First-principles data

crystal	symmetry	system	method	remark	result	measured
Ge3 N8 Si3	R3, no. 146	+1.5% uniaxial strain along [0001]	GGA-PBEsol	-	effective mass of electrons 0.34 m₀	-
Al2 Ga2 O8 Sn1	C2/m, no. 12	+1% biaxial strain in the (001) plane	vdW-DF2	-	effective mass of electrons 0.32 m₀	-
Al	Fm-3m	-	r²SCAN	-	DOS within ~0.2 eV of E_F 0.356 states/eV per atom; mean Fermi speed 15.29 10⁵ m/s; melting temperature 1086 K	melting point = 660 °C (A1, approximate)
La2LuAlO6	R-3	-	DFT-LDA	doubtful: the cell is unstable against strain in DFT	elastic modulus C11 293.5 GPa; elastic modulus C12 154.4 GPa; elastic modulus C13 111.6 GPa; elastic modulus C33 285.2 GPa; elastic modulus C44 9.02 GPa	-
SrZrTe3	P63/mmc	-	PW91	doubtful: it includes the strain energy of another functional's geometry	formation enthalpy -1.0 eV per atom	-
δ′-NbN	-	+2.4% biaxial strain in the (0001) plane	TPSS	-	DOS within ~0.2 eV of E_F 0.221 states/eV per atom; mean Fermi speed 4.845 10⁵ m/s	-
CsKNO8I	I-4m2	+1.2% uniaxial strain along [110]	GGA-PBE	doubtful: the average over energy may be far from the value at the Fermi level itself, and can even change the other way	DOS within ~0.4 eV of E_F 0.638 states/eV per atom	-
C8 Ge1 Si7	P3m1, no. 156	-	DFT-LDA	-	mass per unit volume 3.647 g/cm3; ⟨d_NN⟩ 1.883 angstrom; length of lattice vector a 3.085 angstrom; lattice parameter c 20.18 angstrom; average Ge-site bond length (4 nearest neighbors) 1.929 angstrom	-
B1 InN	-	-	PET-OMat-S (machine-learned potential)	-	cell volume per atom 13 Å³ per atom	InN (P63mc): volume = 15.39 Å³/atom (diffraction)
Re1 S4 V1	-	atomically thin sheet, -2% biaxial strain in its plane	r²SCAN	doubtful	effective mass of electrons 0.63 m₀	-
Ca1 Hf1 O6 Pb1 Sn1	F-43m, no. 216	-	LAK	doubtful	directional harmonic mean hole mass ⟨1/m_h*⟩⁻¹ 1.436 m₀	-
Br10 Cl1 I1 Rb12	C2/m, no. 12	at 4.5 GPa	HSE06@PBE	-	theoretical lowest direct band-gap energy E_dir 5.433 eV	-
Si4 Ti1 V1	F222, no. 22	+2% biaxial strain in the (100) plane	SCAN	-	DOS within ~0.2 eV of E_F 0.350 states/eV per atom	-
3R-WS2	-	-	GFN1-xTB (tight binding)	doubtful: it relaxed to a cell whose proportions differ from the given one's by over 8%	G_H 38.55 GPa; Young's modulus (Voigt–Reuss–Hill average) 95.84 GPa; elastic modulus C11 207.2 GPa; elastic modulus C12 40.01 GPa; elastic modulus C13 15.39 GPa	WS2 (P63/mmc): Young's modulus = 302.4 GPa (monolayer)
Al3 Ga2 In1 N6	Cm, no. 8	-	HSE06@PBE	-	theoretical bandgap energy 3.1 eV	-
NiAs-type CrTe	-	-2.4% biaxial strain in the (11-20) plane	SevenNet-l3i5 (machine-learned potential)	-	cell volume per atom 23 Å³ per atom	unstrained CrTe (P63/mmc): volume = 21.31 Å³/atom (diffraction)
SiO2	Ama2	-1% biaxial strain in the (100) plane	HSE06@PBE	-	theoretical bandgap energy 7.5 eV	unstrained SiO2 (phase not stated): band gap = 8.95 eV
Sn5S7Se3	P3m1	P3m1 order with 20% unlike pairs	PET-MAD-S 1.6+D3(BJ) (machine-learned potential)	-	formation enthalpy -0.5 eV per atom	-
In2PAs	P3m1	-0.5% uniaxial strain along [0001]	GW (G0W0 from PBE)	-	theoretical lowest direct band-gap energy E_dir 0.622 eV	-
trigonal Te	P3121	-	PBE+rVV10L	-	wavenumber of the lowest-lying optical phonon at the Brillouin zone centre (negative if imaginary) 80.61 cm-1	-
Co4 Hf1 Si4 Zr1	C2/m, no. 12	-1% biaxial strain in the (100) plane	GGA-PBE	-	DOS within ~0.2 eV of E_F 0.486 states/eV per atom; energy relative to the unstrained structure 2.873 meV atom⁻¹; mean in-plane normal stress in the tension-positive convention -3.549 GPa	-
Ta2O5	Pmm2	+3% uniaxial strain along [010], other dimensions held	GGA-PBEsol	-	directional harmonic mean hole mass ⟨1/m_h*⟩⁻¹ 1.867 m₀; energy relative to the unstrained structure 9.420 meV atom⁻¹; uniaxial stress (tension positive) 8.057 GPa	-
rhombohedral CsGeBr3	R3m	-	GW (G0W0 from PBE)	-	theoretical bandgap energy 1.0 eV	-
K1 Nb1 S3	R3m, no. 160	-	SevenNet-l3i5+D3(BJ) (machine-learned potential)	-	cell volume per atom 23 Å³ per atom	-
Cd1 F3 Rb1	Pm-3m, no. 221	on the lattice of CsCdF3	GW (G0W0 from PBE)	-	theoretical bandgap energy 5.9 eV	-
Fe1 Mn1 Ni1 Pt1	Pmmm, no. 47	-2.4% biaxial strain in the (001) plane	GGA-PBEsol	-	cell volume per atom 12 Å³ per atom	-
Mg1 Mn1 Te2	P-3m1, no. 164	-	GGA-PBEsol	not the ground state	mass per unit volume 5.649 g/cm3; ⟨d_NN⟩ 2.889 angstrom; length of lattice vector a 4.123 angstrom; lattice parameter c 6.679 angstrom; average Mg-site bond length (8 nearest neighbors) 3.044 angstrom	-
Bi1 Li2 Nb1 O6	R-3, no. 148	+0.5% biaxial strain in the (0001) plane	HSE06@PBE	-	theoretical bandgap energy 2.7 eV	-
Ge4 Pb1 Si2 Sn1	Fmm2, no. 42	-	GGA-PBEsol	-	DOS within ~0.2 eV of E_F 0.041 states/eV per atom	-
Ni1 Pd1	P-6m2, no. 187	+0.75% biaxial strain in the (10-10) plane	MEAM (force field)	-	cell volume per atom 13 Å³ per atom	-
BaHfZn2	P4/mmm	-	SevenNet-l3i5 (machine-learned potential)	doubtful: it relaxed to a cell whose proportions differ from the given one's by over 8%	G_H 23.31 GPa; Young's modulus (Voigt–Reuss–Hill average) 59.40 GPa; elastic modulus C11 57.80 GPa; elastic modulus C12 40.01 GPa; elastic modulus C13 29.80 GPa; elastic modulus C33 80.65 GPa	-
Al3 As1 Ga1 P1 Sb2	Pm, no. 6	-	r²SCAN	-	theoretical bandgap energy 1.1 eV	-